chalcopyrite magnesium silicon arsenide, neutral vacancy on the As sublattice (V_{As}), 32-atom supercell | SCAN | theoretical largest gap near EF 0.337 eV | theoretical energy of the lowest unoccupied state relative to the highest occupied state 0.127 eV; vs measured: undoped MgSiAs2 (I-42d): band gap 1.83 eV
RhPt (space group P4/mmm, No. 123) | LDA | theoretical VBM–CBM gap 0.00 eV